Calculated properties

Ti2Mo3Ni (P3m1), P = 2.5 GPa by PBEsol => a-axis lattice constant 2.717 Å, unit cell dimension c 13.82 Å, D_calc 8.311 g cm⁻³, nearest-neighbor distance averaged over all atoms 2.646 Å, minimum distance from Mo to its nearest neighbors 2.625 Å, longest Mo–neighbour distance in the first coordination sphere 2.905 Å
B6P (R-3m), P = 1.5 GPa by PBE => a-axis lattice constant 5.977 Å, unit cell dimension c 11.81 Å, D_calc 2.613 g cm⁻³, nearest-neighbor distance averaged over all atoms 1.763 Å, minimum distance from B to its nearest neighbors 1.734 Å, longest B–neighbour distance in the first coordination sphere 1.912 Å; vs measured: B6P (rhombohedral, R-3m) at ambient pressure: a = 5.99, c = 11.84 Å, density = 2.6 g/cm³
lautite (CuAsS) by r2SCAN => a-axis lattice constant 11.34 Å, b 3.770 Å, unit cell dimension c 5.408 Å, D_calc 4.901 g cm⁻³, nearest-neighbor distance averaged over all atoms 2.269 Å, minimum distance from Cu to its nearest neighbors 2.276 Å; vs measured: a = 11.347, b = 3.753, c = 5.453 Å (298 K, diffraction, on the paper's own axes); CuAsS (lautite, Pna21): density = 4.818 g/cm³ (calculated from X-ray cell)
Cu6InBi (Pmm2), (001) biaxial strain, ε = +1.2% by PBE => a-axis lattice constant 4.314 Å, b 5.745 Å, unit cell dimension c 5.057 Å, D_calc 9.341 g cm⁻³, nearest-neighbor distance averaged over all atoms 2.626 Å, minimum distance from In to its nearest neighbors 2.786 Å